{"formula": "TaRuCo intermetallic", "sg": "P6₃/mmc", "case": "(101̄0) surface, 10.9 Å slab", "xc": "GGA-PBEsol", "net moment [μB/atom]": 0.08}
{"formula": "ZrBi intermetallic", "sg": "P4/nmm", "case": "(001) surface, 12.6 Å slab", "xc": "GGA-PBEsol", "density of states within about 0.2 eV of the Fermi level [states/eV per atom]": 0.634}
{"formula": "ScAu₄ intermetallic", "sg": "I4/m", "xc": "BLYP", "calculated band gap [eV]": 0.00}
{"formula": "LiZrRhPb intermetallic", "sg": "F4̄3m", "case": "(110) surface, 6.9 Å slab", "xc": "GGA-PBEsol", "work function [eV]": 3.39}
{"formula": "NaSrAs (sodium strontium arsenide)", "sg": "F4̄3m", "case": "(110) surface, 12.6 Å slab", "xc": "optB88-vdW", "calculated smallest direct gap [eV]": 0.853}
{"formula": "Sn2Se3Te", "sg": "Pm", "case": "sheet, 2 layers", "xc": "HSE06+D3", "calculated band gap [eV]": 0.44}
{"formula": "CoNiIn₁₂ intermetallic", "sg": "I4/mmm", "xc": "MACE-MPA-0 (machine-learned potential)", "energy of formation [eV/atom]": 0.02}
{"formula": "C11b Cr₂Al", "sg": "I4/mmm", "case": "Zn on the Al site, sublattice concentration 1/9", "xc": "HSE06", "substitution energy [eV]": 1.04}
{"formula": "NaMgSO₄F", "sg": "C2/c", "case": "neutral missing O atom (site 1 of 2), 32-atom supercell, referenced to the pure elements", "xc": "SevenNet-0 (machine-learned potential)", "defect formation energy [eV]": 2.84}
{"formula": "Ba₃PtAs₄ (barium platinum arsenide)", "sg": "C2/m", "case": "Au on the Pt site, sublattice concentration 1/5", "xc": "PET-OMat-S (machine-learned potential)", "substitution energy [eV]": 0.82}
{"formula": "Sr₂Ag intermetallic", "case": "thin film exposing the (101) face, about 10 Å thick, with indium in place of the outermost strontium", "xc": "r²SCAN", "remark": "doubtful", "density of states within about 0.2 eV of the Fermi level [states/eV per atom]": 0.777}
{"formula": "Ca3PdGa3Ge2", "sg": "P-62m", "case": "(10-10) surface, 6.0 Å film", "xc": "HISS", "work function [eV]": 3.48}
{"formula": "Ti₂Ru₆B (titanium ruthenium boride)", "sg": "Fm3̄m", "xc": "SOGGA", "volume [Å³/atom]": 13.1}
{"formula": "TiRhPtZn intermetallic", "sg": "I4̄m2", "case": "(100) surface, 6.0 Å slab", "xc": "AM05", "remark": "doubtful: it includes the strain energy of another functional's geometry", "surface energy [J/m2]": 2.57}
{"formula": "Ta₂RuPt intermetallic", "sg": "C2/m", "case": "(001) surface, 14.5 Å slab", "xc": "AM05", "work function [eV]": 3.88}
{"formula": "ordered Hf₀.₂Zr₀.₈Zn(110) slab", "sg": "P4/mmm", "case": "4.6 Å slab", "xc": "HSE06", "remark": "doubtful: it includes the strain energy of another functional's geometry", "surface energy [J/m2]": 1.89}
{"formula": "Y2ScRh3", "sg": "P4/mmm", "xc": "r²SCAN", "remark": "doubtful", "density of states within about 0.2 eV of the Fermi level [states/eV per atom]": 0.358}
{"formula": "Hf₆Si₂P", "sg": "P6̄2m", "xc": "PET-OMat-S (machine-learned potential)", "lowest optical phonon at the zone centre (negative if imaginary) [cm⁻¹]": 88.61}
{"formula": "Fe₃Ga intermetallic", "sg": "Pm3̄n", "case": "Co on the Fe site, sublattice concentration 1/24", "xc": "r²SCAN+rVV10", "substitution energy [eV]": -0.17}
{"formula": "LaNbSi₃ (lanthanum niobium silicide)", "sg": "P6₃/mmc", "xc": "PET-MAD-S 1.6 (machine-learned potential)", "energy of formation [eV/atom]": -0.68}
{"formula": "Ag₂SnSTe₂", "sg": "Cm", "case": "Se on the Te site, sublattice concentration 1/12", "xc": "PBEsol+D3", "remark": "doubtful: it includes the strain energy of another functional's geometry", "substitution energy [eV]": -0.33}
{"formula": "CaRu₂O₆ (calcium ruthenium oxide)", "sg": "P3̄1m", "case": "(112̄0) surface, 7.8 Å slab", "xc": "r²SCAN+D3(BJ)", "work function [eV]": 5.13}
{"formula": "β-MgMoO₄", "sg": "C2/m", "case": "Ta on the Mg site (site 2 of 2), sublattice concentration 1/4", "xc": "MVS", "remark": "doubtful: the moment doesn't fit the electron count, so bands are partly filled on this k-mesh", "calculated widest gap near the Fermi level [eV]": 3.048, "calculated gap between filled and empty levels [eV]": 0.000, "measured": "MgMoO4 (C2/m): optical gap 4.97 eV (the energy at which the edge's Urbach tails converge, from 100 to 500 K, by optical absorption, on a single crystal)"}
{"formula": "CaCu₄In₈ intermetallic", "sg": "C2/m", "case": "neutral Ca on the In site (10-fold site), 26-atom supercell, referenced to the pure elements", "xc": "HSE06", "remark": "doubtful: it includes the strain energy of another functional's geometry", "defect formation energy [eV]": -0.23}
{"formula": "Sc5BiTe4", "sg": "Immm", "xc": "SevenNet-l3i5 (machine-learned potential)", "remark": "without LO-TO splitting", "top optical phonon [cm-1]": 185}
{"formula": "Sc4InSnC2", "sg": "P-6m2", "case": "(11-20) surface, 5.0 Å film", "xc": "r²SCAN", "remark": "doubtful", "density of states within about 0.2 eV of the Fermi level [states/eV per atom]": 0.242}
{"formula": "Ge₃C₂(110) slab", "sg": "Imm2", "case": "8.1 Å slab", "xc": "LDA", "electron affinity [eV]": 4.69}
{"formula": "orthorhombic ZnSiN₂", "case": "Nb on the Si site, sublattice concentration 1/8", "xc": "GGA-PBEsol", "net spin moment of the cell [μB]": 0.996, "largest spin moment on one atom [μB]": 0.440}
{"formula": "KLaNb₂O₆ (potassium lanthanum niobium oxide)", "sg": "I4̄2m", "case": "(100) surface, 8.5 Å slab", "xc": "r²SCAN", "work function [eV]": 2.79}
{"formula": "CoNi", "sg": "Pnma", "case": "(100) surface, 8.5 Å film", "xc": "AM05", "net moment [μB/atom]": 1.22}
{"formula": "Ba₅La₃S₈ (barium lanthanum sulfide)", "sg": "R3̄m", "case": "Br on the S site (next to 4 Ba and 2 La), sublattice concentration 1/16", "xc": "r²SCAN", "lattice constant a [Å]": 8.722, "lattice constant c [Å]": 21.71, "mean distance from the doped site to its 6 nearest neighbours [Å]": 3.219, "change in volume per atom [%]": 0.575}
{"formula": "KCrS₂ (potassium chromium sulfide)", "sg": "P3̄m1", "xc": "PET-OMat-S (machine-learned potential)", "volume [Å³/atom]": 20.9, "measured": "KCrS2 (R-3m): volume 19.99 Å³/atom (diffraction)"}